First-principles data

According to DFT (PBE), PrInTe2 (R-3m) has a heat of formation of -1.00 eV per atom. At the r2SCAN+rVV10 level, Bi₂ZnBa₂ (Ibam, No. 72) shows a shear modulus of elasticity of 18 GPa and an E of 45 GPa. Experiment gives BaRuO3 (3C cubic perovskite, Pm-3m) a saturation moment per atom of 0.16 μB. According to r2SCAN meta-GGA, 4H-BaRuO3 (P63/mmc) has a highest magnetic moment on any atom of 0.94 μB, a spontaneous magnetization of 0.00 T, an absolute value of the spin polarization at EF of 0.0 % and a ferromagnetic stabilization energy relative to the lowest competing magnetic order of -9 meV per magnetic atom. According to r2SCAN meta-GGA, Ni₃MgLi₄O₈ (R3̄m, No. 166) (remark: the magnetic order is undecided) has a highest magnetic moment on any atom of 0.84 μB, a spontaneous magnetization of 0.18 T, an absolute value of the spin polarization at EF of 100 % and a ferromagnetic stabilization energy relative to the lowest competing magnetic order of 4 meV per magnetic atom. At the r2SCANh level, CuBS₂ (Pca2₁, No. 29) shows a mean atomic volume of 14.1 Å³/atom. According to r2SCAN+U, WSnSr₂O₆ (P2₁/c, No. 14) has a density of 6.51 g/cm^3 and an energy above the convex hull of competing phases of 166 meV per atom. At the r2SCAN+U level, MnSbO₄ (P2₁/c, No. 14) shows a mean atomic volume of 11.3 Å³/atom. At the r2SCAN+rVV10 level, Bi₃Pa₅ (P6₃/mcm, No. 193) shows a mean atomic volume of 27.9 Å³/atom. At the r2SCAN+D4 level, (S3F3)(AsF6) (Cm) shows a net magnetization of 0.00 Bohr magnetons per atom. According to an optimally tuned hybrid, Ca5(O2)4Cl2 (C2) has a calculated band gap of 7.44 eV. According to rev-vdW-DF2, SnBeF₄ (P2₁/m, No. 11) has a heat of formation of -2.87 eV per atom. According to r2SCAN meta-GGA, W₂EuNaO₆ (Imm2, No. 44) has a mean atomic volume of 12.1 Å³/atom.